Li2MnP4O12 (Pnma): theory against experiment

Volume. Calculations give 11.67 Å³/atom with r2SCAN+U. In the lab it is 11.62 Å³/atom (296 K, diffraction).